Si in Ia-3, -1.5% uniaxial strain along [110] by TM => volume 18 Å3/atom; vs lab value: unstrained Si (Ia-3): volume = 18.26 Å³/atom (diffraction)
palmierite-type V2Sr3O8, uniaxial strain ∥ [1-100]: -0.75% by MACE-MPA-0 (machine-learned potential) => volume 15 Å3/atom; vs lab value: unstrained V2Sr3O8 (R-3m): volume = 14.10 Å³/atom (diffraction)
tetragonal CrB, external pressure of 5 GPa by SevenNet-l3i5 (machine-learned potential) => volume 8 Å3/atom; vs lab value: CrB (Cmcm) at ambient pressure: volume = 8.55 Å³/atom (diffraction)
lutetium gallium aluminum phosphide (LuGa2Al4P7) in Imm2, No. 44 by CHGNet 0.3.0 (machine-learned potential) => volume 22 Å3/atom
YGaPbSi in P4/mmm by hybrid DFT (HSE06) => volume 22 Å3/atom
ordered Li0.5Na0.5BiTe2 in Imma, No. 74, ordering with Imma symmetry, 46% of pairs unlike by DFT (r2SCAN) => volume 31 Å3/atom
C5FeO5 in C2/c, at 1.5 GPa by rVV10 => volume 14 Å3/atom; vs lab value: C5FeO5 (C2/c) at ambient pressure: volume = 16.01 Å³/atom (diffraction)
manganese germanide (Mn3Ge) in Pm-3m, No. 221 by PET-OMat-S (machine-learned potential) => volume 12 Å3/atom